DFT results

Within r2SCAN+U, magnesium cobalt tungsten oxide (Mg2CoWO6) (C2/m, no. 12) is found to have an average volume per atom of 11.4 A^3/atom.
sulvanite Cu3NbTe4 (P-43m) was studied in r2SCAN+rVV10, where its average volume per atom equals 25.8 A^3/atom.
Within r2SCAN, lithium manganese telluride (LiMn3Te4) (Pm-3m, no. 221) is found to have an average volume per atom of 24.2 A^3/atom.
Li3ScNi2 intermetallic (Fd-3m, no. 227) was studied in r2SCAN, where its average volume per atom equals 16.6 A^3/atom.
Within r2SCAN+rVV10, RuTaO5 (P21/c) is found to have an average volume per atom of 11.4 A^3/atom.
Within r2SCAN, nickel silicide (NiSi) (C2/m, no. 12) is found to have an average volume per atom of 11.8 A^3/atom. As measured, NiSi (Pnma) has a volume of 12.15 Å³/atom (diffraction).
Within r2SCAN, La2Ge2VN5 (C2/c) is found to have an average volume per atom of 16.4 A^3/atom.
lithium titanium niobium nitride (Li2Ti2NbN5) (C2/c, no. 15) (spin-unpolarized) was studied in r2SCAN, where its average volume per atom equals 11.4 A^3/atom.
Within r2SCAN, Nd2PdPb intermetallic (Pm, no. 6) is found to have an average volume per atom of 27.6 A^3/atom.
zinc cobalt sulfide (ZnCo3S4) (Pmn21, no. 31) was studied in r2SCAN, where its average volume per atom equals 18.5 A^3/atom.
Within r2SCAN, calcium molybdenum oxide (Ca2MoO5) (P21/c, no. 14) (spin-unpolarized) is found to have an average volume per atom of 14.3 A^3/atom.
ScHfC2N5 (P21/m, no. 11) was studied in r2SCAN+rVV10, where its average volume per atom equals 10.7 A^3/atom.